Within PBE, orthorhombic In4N3As [No. 25] is found to have an E_f of 0.14 eV/atom.
Within PET-MAD-S 1.6 (machine-learned potential), trigonal Mg4S3Te [No. 156] is found to have an E_f of -1.49 eV/atom.
Within PBE, tetragonal Pb2ZrNbO6 [No. 123] (remark: doubtful: it includes the strain energy of another functional's geometry) is found to have an E_f of -2.18 eV/atom.
orthorhombic PbSrHf2O6 [No. 38] was studied in PBE (remark: doubtful: it includes the strain energy of another functional's geometry), where its E_f equals -3.00 eV/atom.
Within PBEsol, CdSnMg2O4 [Imm2] is found to have an E_f of -1.69 eV/atom.
InGa2Al2Sb5 [R3m] was studied in PBEsol, where its E_f equals -0.09 eV/atom.
Al8C3Ge3 [C2/m] was studied in SevenNet-0 (machine-learned potential) (remark: doubtful: it relaxed to a cell whose proportions differ from the given one's by over 8%), where its E_f equals 0.05 eV/atom.
hexagonal Ta6AlSiC4 [No. 187] was studied in MACE-MPA-0 (machine-learned potential), where its E_f equals -0.59 eV/atom.
Within PBE+D3(BJ), monoclinic As2SeTe2 [No. 12] is found to have an E_f of 0.00 eV/atom.
Within r2SCAN+rVV10, rhombohedral Ge2InSbTe5 [No. 160] is found to have an E_f of -0.15 eV/atom.
Within PET-OMat-S (machine-learned potential), orthorhombic Pt3Pd3Si2 [No. 47] is found to have an E_f of -0.38 eV/atom.
monoclinic In3B3P4As2 [No. 8] was studied in PET-OMAD-S (machine-learned potential), where its E_f equals 0.12 eV/atom.
Within r²SCAN, orthorhombic Pb3HfTi2O9 [No. 65] (remark: doubtful: it includes the strain energy of another functional's geometry) is found to have an E_f of -2.66 eV/atom.
Within RPBE, M-YTaO4 (remark: doubtful: it includes the strain energy of another functional's geometry) is found to have an E_f of -3.09 eV/atom. Experimentally, it has a formation enthalpy of -2067 kJ/mol, or -3.571 eV/atom (powder, 298 K, oxide melt solution calorimetry).
Within LDA, orthorhombic Ru2AsS [No. 25] is found to have an E_f of -0.10 eV/atom.
hexagonal Al2SeS [No. 187] was studied in SevenNet-l3i5 (machine-learned potential) (remark: doubtful: it includes the strain energy of another functional's geometry), where its E_f equals -0.78 eV/atom.
Within MACE-MPA-0 (machine-learned potential), CoAl3 [P4/mmm] is found to have an E_f of -0.27 eV/atom. Experiment gives CoAl3 (phase not stated) a formation enthalpy of -36.4 kcal/mol (298 K).
Within WC, hexagonal RbGaTe2 [No. 194] is found to have an E_f of -0.53 eV/atom.
Within PET-OMat-S (machine-learned potential), AgInAsCl [I212121] is found to have an E_f of -0.35 eV/atom.
ScGaSb2 [R-3m] was studied in PW91, where its E_f equals -0.30 eV/atom.
monoclinic PtNiSi2 [No. 9] was studied in PET-OMat-S (machine-learned potential), where its E_f equals -0.56 eV/atom.
Within WC, La2BiAlO6 [P4/mmm] (remark: doubtful: it includes the strain energy of another functional's geometry) is found to have an E_f of -2.52 eV/atom.
Zn4S3Te [P3m1] was studied in PET-MAD-S 1.6 (machine-learned potential), where its E_f equals -0.85 eV/atom.
monoclinic AlGaO3 [No. 12] was studied in PBEsol, where its E_f equals -2.51 eV/atom.
Within PBE, rhombohedral MoSeTe [No. 160] (remark: doubtful: it includes the strain energy of another functional's geometry) is found to have an E_f of -0.38 eV/atom.
trigonal Ta3Nb3C2N [No. 143] was studied in r²SCAN, where its E_f equals -0.80 eV/atom.
B1 MgSe was studied in PBE+D3, where its E_f equals -1.26 eV/atom. In the lab, it shows a formation enthalpy of -1.52 eV/atom (powder, tabulated experimental enthalpy).
tetragonal Ca2PbSnO6 [No. 87] was studied in PBEsol, where its E_f equals -2.01 eV/atom.
Within SCAN, cubic TaNbCo4 [No. 216] (remark: doubtful: it includes the strain energy of another functional's geometry) is found to have an E_f of -0.11 eV/atom.
Within PET-MAD-S 1.6 (machine-learned potential), cubic KNaTiF6 [No. 216] is found to have an E_f of -3.52 eV/atom.
Mn5Si3-type Zr5Si3 was studied in LDA, where its E_f equals -0.88 eV/atom. Measurements on it find a formation enthalpy of -576 kJ/mol, or -0.746 eV/atom (298 K).
Within PET-OMat-S (machine-learned potential), trigonal TaNbC [No. 156] (ordered, space group P3m1, 17% unlike pairs) is found to have an E_f of -0.57 eV/atom.